Simulation summary

## NaAgO in F-43m, -1% biaxial strain in the (001) plane
PBEsol results
mean atomic volume: 14.3 Å3/atom
measured: unstrained NaAgO (I-4m2): volume 17.37 Å³/atom (diffraction)

## MgZnO2 in P-6m2
PBEsol results
mean atomic volume: 11.2 Å3/atom

## CsCl-type RuGa
PET-OMAD-S (machine-learned potential) results
mean atomic volume: 13.3 Å3/atom
measured: volume 13.64 Å³/atom (diffraction)

## trigonal TiMoAl2 in P3m1, trigonal
PBE results
mean atomic volume: 16.2 Å3/atom

## rhombohedral InGaAsSb in R3m, rhombohedral, [0001] axis strained uniaxially by -2%
PBEsol results
mean atomic volume: 28.3 Å3/atom

## fluorite-type CoSi2 in Fm-3m, cubic, (001) in-plane biaxial strain of +0.8%
GFN1-xTB (tight binding) results
mean atomic volume: 13.7 Å3/atom
measured: unstrained CoSi2 (Fm-3m): volume 12.87 Å³/atom (diffraction)

## cubic BaTiO3 in Pm-3m, cubic
MS2 results
mean atomic volume: 12.8 Å3/atom
measured: volume 12.86 Å³/atom (diffraction)

## tetragonal In2GaP2Sb in I4mm, tetragonal
PBE results
mean atomic volume: 22.9 Å3/atom

## monoclinic WHfO4 in P2/c, monoclinic
PBE results
mean atomic volume: 11.9 Å3/atom

## Mg4HfSnSi2N8 in P1
PET-OMAD-S (machine-learned potential) results
mean atomic volume: 12.1 Å3/atom

## hexagonal KAs4O6Br in P6/mmm, hexagonal
PBE results
mean atomic volume: 19.2 Å3/atom
measured: volume 17.86 Å³/atom (diffraction)

## tetragonal TaTiCN in P4/mmm, tetragonal
PET-MAD-S 1.6 (machine-learned potential) results
mean atomic volume: 10.4 Å3/atom

## SiGe in Cm, at 1.5 GPa
PBEsol results
mean atomic volume: 21.1 Å3/atom

## 10H-ZnS, at 4.5 gigapascals
PET-MAD-S 1.6 (machine-learned potential) results
mean atomic volume: 18.6 Å3/atom
measured: ZnS (10-layer polytype, P63mc) at ambient pressure: volume 19.76 Å³/atom (diffraction)

## thortveitite-type Cd2V2O7, (001) in-plane biaxial strain of -1.2%
PBEsol results
mean atomic volume: 14.0 Å3/atom
measured: unstrained Cd2V2O7 (P-1): volume 12.79 Å³/atom (296 K, diffraction)

## V3Zn3B in Fd-3m
PBE results
mean atomic volume: 13.0 Å3/atom

## rhombohedral Ge2BiSbTe5 in R3m, rhombohedral
optB88-vdW results
mean atomic volume: 33.5 Å3/atom

## Zr2VC in P63/mmc
SevenNet-0 (machine-learned potential) results
mean atomic volume: 17.6 Å3/atom

## Cu3Au-type ScPt3
PBEsol results
mean atomic volume: 15.4 Å3/atom
measured: volume 15.50 Å³/atom (diffraction)

## phenacite-type Ge3N4, (0001) in-plane biaxial strain of +2%
PBE results
mean atomic volume: 13.3 Å3/atom

## CrSi2 in P6422, +2.4% uniaxial strain along [0001]
PBEsol results
mean atomic volume: 11.7 Å3/atom
measured: unstrained CrSi2 (P6422): volume 12.02 Å³/atom (diffraction)

## rhombohedral La2NP in R-3m, rhombohedral, (0001) in-plane biaxial strain of -4.5%
vdW-DF2 results
mean atomic volume: 23.0 Å3/atom

## orthorhombic CoFe in Cmmm, orthorhombic, (001) in-plane biaxial strain of -1%
PBE results
mean atomic volume: 11.3 Å3/atom
measured: unstrained CoFe (Pm-3m): volume 11.66 Å³/atom (diffraction)

## Cu2CdSnO4 in P-3m1, at 1 GPa
PET-OMat-S+D3(BJ) (machine-learned potential) results
mean atomic volume: 12.7 Å3/atom

## orthorhombic Al4P2AsSb in Pmm2, orthorhombic, (010) in-plane biaxial strain of -3%
PBEsol results
mean atomic volume: 22.2 Å3/atom

## trigonal MgGeN2 in P3m1, trigonal, (0001) in-plane biaxial strain of +1%
PET-MAD-S 1.6 (machine-learned potential) results
mean atomic volume: 12.2 Å3/atom

## rhombohedral Zn2SnGeO6 in R3, rhombohedral
PBE results
mean atomic volume: 10.8 Å3/atom

## orthorhombic ThCoGa4 in Cmcm, orthorhombic, [001] axis strained uniaxially by -3%
PBEsol results
mean atomic volume: 17.1 Å3/atom

## monoclinic CoNi3B2 in C2, monoclinic, (100) in-plane biaxial strain of -2.4%
MACE-MPA-0 (machine-learned potential) results
mean atomic volume: 8.6 Å3/atom

## WMoP2I2 in Pmc21, at 2 GPa
optB88-vdW results
mean atomic volume: 22.5 Å3/atom

## hexagonal HfZrN2 in P-6m2, hexagonal, [1-100] axis strained uniaxially by -0.75%
PET-OMAD-S (machine-learned potential) results
mean atomic volume: 11.5 Å3/atom

## Ni4SnSi in P-6m2
PBE results
mean atomic volume: 12.6 Å3/atom